Computed values

crystal  space group  case  functional  remark  result  measured
Ag2 Al1 In1 O4  P2/m, #10  -  HSE06  -  calculated band gap Eg 2.12 eV  -
Ce3In  Pm-3m  -  r2SCAN+rVV10  -  largest site-resolved magnetic moment 1.26 Bohr magnetons; μ0M 0.46 T; Fermi-level spin polarization magnitude 65 %; min(E_non-FM) − EFM 35 meV per magnetic atom  -
cubic CdO2  Pa-3  -  HSE06  -  calculated Eg^dir 3.19 eV  -
Hf1 N6 Ta3  P21/m, #11  (30-1) surface plane  r²SCAN  -  WF 4.76 eV  -
L12 NbRu3  -  (110) surface plane, slab: large  r²SCAN  -  F adsorption energy (r2SCAN) -1.714 eV  -
α-gallium trifluoride  -  non-spin-polarized  r²SCAN  -  average volume per atom 11.5 Å³/atom  GaF3 (R-3c): volume = 11.77 Å³/atom (293 K, diffraction)
La5 Se8 Sr1  I-4, #82  -  r2SCAN+rVV10  -  calculated density 6.26 g/cm3; E_hull (compound itself excluded from the hull) 5 meV/atom; E_coh per atom 5.55 eV/atom; D(EF) 0.60 per eV per atom  -
Bi1 Ca1 O3  R3, #146  -  r2SCAN+rVV10  -  formation energy per atom -2.06 eV/atom  -
Ba2 Hf1 O4  I4/mmm, #139  non-spin-polarized  r2SCAN+rVV10  -  calculated density 7.42 g/cm3; E_coh per atom 6.71 eV/atom  -
PrNi2Ga3  Cmcm  (100) surface  r²SCAN  on the PrGa side of (100), with the saddle 0.10 eV below the gas  kinetic barrier to dissociative adsorption of NH3 gas with the r2SCAN meta-GGA 0.00 eV  -
Ba4 O9 Pt3  P1, #1  -  HSE06  -  HSE06 minimum same-k energy spacing from the lowest conduction band to the next near the conduction band minimum (up to 5 eV) 0.02 eV  -
SrGa2B2O7  Cmcm  -  r²SCAN  -  shear modulus 39 GPa; modulus of elasticity in tension 103 GPa  -